Simulation summary

crystal; symmetry; system; functional; remark; theoretical VBM–CBM gap [eV]; experiment
CdZnSeTe; R3m; (11-20) surface, 8.8 Å film; HSE06@PBE; -; 2.19; -
(11-20) ordered SnS₀.₅Se₀.₅ surface; R-3m, No. 166; film thickness 4.1 Å; DFT (PBEsol); -; 1.22; -
Ga₆SSe₂Te₃; -; two-dimensional structure; DFT (r2SCAN); -; 1.60; -
MgCdS2; P3m1; (11-20) surface, 4.0 Å film; r2SCAN+D4; -; 3.40; -
(001) ClNaO₃ surface; P2₁/m, No. 11; film thickness 6.2 Å; HSE06@PBE; -; 6.89; -
alpha-PtO2; P-3m1; sheet, 2 layers; HSE03; -; 2.88; PtO2 (P-3m1): band gap 1.3 eV (film, optical)
HfZrO4; I41/a; (110) surface, 5.4 Å film; DFT (PBEsol); -; 2.88; -
CaLi₂Si; P4/mmm, No. 123; -; DFT (PBEsol); -; 0.00; -
ordered In₀.₅Ga₀.₅Sb; P3m1, No. 156; -; hybrid DFT (HSE06); -; 0.00; In0.5Ga0.5Sb (alloy, F-43m): band gap 0.43 eV
MoCrAl; I4mm; (110) surface, 4.3 Å film; DFT (PBE); doubtful; 0.00; -
(100) m-zirconium oxide surface; -; film thickness 5.1 Å; PBE0@PBE; -; 5.90; bulk ZrO2 (P21/c): band gap 5.5 eV
Ag₄CdLi₂Mg; C2/m, No. 12; -; DFT (r2SCAN); -; 0.00; -
BiGeSbTe₄; R3m, No. 160; two-dimensional structure, 2 monolayers; DFT-LDA; doubtful: so small a gap may close between the k-points; 0.03; bulk BiGeSbTe4 (trigonal, R-3m): band gap 0.2 eV
(010) ordered In₀.₂₅Ga₀.₇₅As surface; Cm, No. 8; film thickness 4.1 Å; revTPSS; -; 1.87; In0.25Ga0.75As (alloy, F-43m): band gap 1.18 eV (film, strained on GaAs, optical measurement)
Cu₅Ni; -; film, in (010) orientation,, ≈11-Å-thick layer; WC; -; 0.00; -
MgCd2Te3; Imm2; (010) surface, 20.6 Å film; HSE06@PBE; -; 2.24; -
(11-20) CdPb₃Te₄ surface; R-3m, No. 166; film thickness 9.0 Å; DFT (PBE); -; 0.76; -
HgMgSeTe; R3m, No. 160; -; DFT (r2SCAN); -; 0.66; -
LiBeIrCu; F-43m; (110) surface, 9.8 Å film; DFT (PBEsol); -; 0.00; -
Au; Fm-3m; (001) surface, 6.1 Å film; DFT (PBEsol); -; 0.00; bulk Au (Fm-3m): band gap 0 eV (a metal, no gap)
AlGaIn₂P₄; Pm, No. 6; -; PBE+D3(BJ); -; 1.31; Al0.25Ga0.25In0.5P (alloy, F-43m): band gap 2.25 eV (disordered alloy, at direct-indirect crossover composition)
CdZnTe2; R3m; (11-20) surface, 9.0 Å film; PBE0@PBE; -; 2.90; -
(10-10) ordered Mg₀.₅Zn₀.₅O surface; R-3m, No. 166; film thickness 3.5 Å; DFT (r2SCAN); -; 1.92; Mg0.5Zn0.5O (alloy): band gap 4.5 eV (film)
yttrium(III) oxide (Y₂O₃); R-3c, No. 167; -; HSE06@PBE; -; 6.16; Y2O3 (Ia-3): band gap 5.6 eV (approximate)